Computed values

HgZnCdMgSe4 in Pm, superlattice with a 2 + 2 repeat; LDA (remark: doubtful: it includes the strain energy of another functional's geometry); formation energy: -0.63 eV/atom
ditungsten boride (W2B) in I4/mcm; PET-OMAD-S (machine-learned potential); volume per atom: 12.2 Å³/atom; vs lab value: volume 12.26 Å³/atom (diffraction)
NiLaSiN in P4/nmm; r2SCAN; calculated band-gap energy: 0.00 eV
hafnium germanate (HfGeO4) in I4_1/amd; MACE-MPA-0 (machine-learned potential); Voigt–Reuss–Hill shear modulus: 76.84 GPa; Young's modulus E in the Hill approximation: 204.2 GPa; stiffness matrix element C11: 337.7 GPa; stiffness matrix element C12: 81.29 GPa; stiffness matrix element C13: 137.8 GPa; stiffness matrix element C33: 429.7 GPa
gamma-molybdenum monocarbide in P-6m2; r2SCAN; formation energy: -0.21 eV/atom; vs lab value: formation enthalpy -8.4 kJ/mol (simple hexagonal, 298 K)
Ba2CPNIBr in Cm, superlattice with a 1 + 1 repeat; DD-RSH-CAM; calculated band-gap energy: 4.43 eV
CdHgS2 in P4/mmm, 1 + 1 superlattice; WC; volume per atom: 20.1 Å³/atom
TiSnS4 in I-4, 1 + 1 superlattice; PET-OMat-S (machine-learned potential); Debye temperature ΘD from the average sound velocity: 166.5 K